Calculated properties

formula & symmetry & system & method & remark & highest zone-center phonon [cm⁻¹] & experiment \\
\hline
AuAgIn₃Sn & #25 & at 4.5 GPa & HSE06 & without LO-TO splitting & 168 & - \\
ZrS₂ (zirconium disulfide) & #166 & +1% biaxial strain in the (0001) plane, other dimensions held & PET-OMAD-S+D3(BJ) (machine-learned potential) & without LO-TO splitting & 347 & unstrained ZrS2 (P-3m1): highest zone-centre phonon = 335 cm⁻¹ (Raman at room temperature) \\
TiNbGe₂As₂ & #99 & - & SevenNet-0 (machine-learned potential) & without LO-TO splitting & 255 & - \\
Nb3W5 & Pmm2 & - & PET-OMAD-S (machine-learned potential) & without LO-TO splitting & 304 & - \\